Calculated properties

Zn4Si8O17(BO3)2 [P1] was studied in r²SCAN (remark: without LO-TO splitting), where its highest optical phonon frequency at Γ equals 1420 cm⁻¹. GaKO₂ [Pna2₁, #33] was studied in r²SCAN (remark: without LO-TO splitting), where its highest optical phonon frequency at Γ equals 789 cm⁻¹. Within r2SCAN+U, W₂AlLiO₈ [Cm, #8] (remark: without LO-TO splitting) is found to have a highest optical phonon frequency at Γ of 1008 cm⁻¹. Within r²SCAN, GeSi₂O₆ [P3₂, #145] (remark: without LO-TO splitting) is found to have a highest optical phonon frequency at Γ of 1154 cm⁻¹. Within HSEsol, zinc-blende GeSi [F-43m] (remark: without LO-TO splitting) is found to have a highest optical phonon frequency at Γ of 428 cm⁻¹. As measured, Si0.5Ge0.5 (diamond-type random alloy, Fd-3m) has a highest zone-centre phonon of 490 cm⁻¹ (film, 300 K, Raman scattering). Within r²SCAN, SnTiF₆ [P1, #1] (remark: without LO-TO splitting) is found to have a highest optical phonon frequency at Γ of 694 cm⁻¹. Within r2SCANh, Ti₂Bi₂O₇ [Cc, #9] (remark: without LO-TO splitting) is found to have a highest optical phonon frequency at Γ of 826 cm⁻¹. Within r2SCAN+U, CuGd₂O₄ [I4/mmm, #139] (remark: without LO-TO splitting) is found to have a highest optical phonon frequency at Γ of 562 cm⁻¹. Experiment gives CuGd2O4 (I4/mmm) a highest zone-centre phonon of 545 cm⁻¹ (single crystal, 300 K, infrared reflectance). TaCrO₄ [P2/c, #13] was studied in PBEsol+U (remark: without LO-TO splitting), where its highest optical phonon frequency at Γ equals 805 cm⁻¹. Within r2SCAN+U, MoV₃O₆ [R3, #146] (remark: without LO-TO splitting) is found to have a highest optical phonon frequency at Γ of 655 cm⁻¹. InAs was studied in HSEsol (remark: without LO-TO splitting), where its highest optical phonon frequency at Γ equals 219 cm⁻¹. Experiment gives it a highest zone-centre phonon of 216.3 cm⁻¹ (Raman line scan). Nb₃LaO₆ [P6₃22, #182] was studied in r2SCANh (remark: without LO-TO splitting), where its highest optical phonon frequency at Γ equals 716 cm⁻¹.